Simulation summary

With r²SCAN, of the electrons alone, we obtain for rutile SnO2 an optical birefringence of 0.086 and a refractive index of 2.022. When it is measured, the size of the birefringence is 0.097 (cassiterite (rutile), at 589 nm) and the refractive index is 1.997 (at 589 nm).

With r²SCAN+rVV10, we obtain for Bi2OS2 (space group P4/nmm, no. 129) a mh* along the heaviest direction of 15.72 m0, an energy separation to the next band at the valence band maximum of 0.14 eV, a minimum interband spacing to the next-higher band over near-edge electron states of 0.00 eV, a minimum splitting between the top two valence bands near the VBM of 0.00 eV and a max(⟨me*⟩, ⟨mh*⟩) of 0.25 m0.

Calculations on Tl2CdAs2Te5 (space group R3m) with r2SCAN yield a formation energy of -0.18 eV atom⁻¹.

With anisotropic Eliashberg theory in PBEsol, we obtain for HfTiTc (space group I4mm, no. 107) a Tc (aniso. Eliashberg) of 10.7 K.

Calculations on CsInO2 (space group R-3m) with HSE06 yield a calculated band-gap energy of 3.69 eV.

With PBEsol, we obtain for Mg2PtCu (space group Fm-3m, no. 225) a formation energy of -0.47 eV atom⁻¹.

Calculations on rocksalt HgSe with r²SCAN+rVV10 yield a volume of 23.2 A^3/atom. Experimentally, HgSe (F-43m) has a volume of 27.98 Å³/atom (diffraction).

With linear response in PBEsol, we obtain for Th4C3P (space group Pm-3m, no. 221) a λep of 0.66.